formula  symmetry  system  functional  result  experiment
NbHfN  P3m1, trigonal  -  DFT-r2SCAN  resistivity times mean free path, ρλ (mean over directions) 29.90 10⁻¹⁶ Ω m²; resistivity times mean free path, ρλ (in the basal plane) 32.60 10⁻¹⁶ Ω m²; resistivity times mean free path, ρλ (along c) 25.64 10⁻¹⁶ Ω m²; Poisson's ratio (Hill average) 0.270; longitudinal speed of sound in a polycrystal 5.964 km/s; transverse speed of sound in a polycrystal 3.348 km/s  -
tetragonal SrC2  I4/mmm  -  DFT (LDA)  volume 18 Å³/atom  volume = 19.09 Å³/atom (diffraction)
L12 Pd₃Sc  -  -  DFT-PBEsol  density of states within about 0.2 eV of the Fermi level 0.706 states/eV per atom; mean Fermi velocity 3.619 10⁵ m/s; shear modulus (Hill average) 71.27 GPa; Young's modulus (Hill average) 187.4 GPa; elastic constant C11 228.8 GPa; elastic constant C12 138.7 GPa  -
Cu  Fm-3m  +2.25% biaxial strain in the (001) plane, other dimensions held  RPBE  density of states within about 0.2 eV of the Fermi level 0.307 states/eV per atom; mean Fermi velocity 11.06 10⁵ m/s; Drude plasma energy (mean over directions) 8.797 eV; Drude plasma energy (in the basal plane) 8.806 eV; Drude plasma energy (along c) 8.781 eV; resistivity times mean free path, ρλ (mean over directions) 7.132 10⁻¹⁶ Ω m²  unstrained Cu (Fm-3m): plasma energy = 8.8 eV (by fitting optical data), plasma energy = 9.3 eV (bulk, Drude parameter), plasma energy = 8.4 eV (300 K, infrared Drude fit)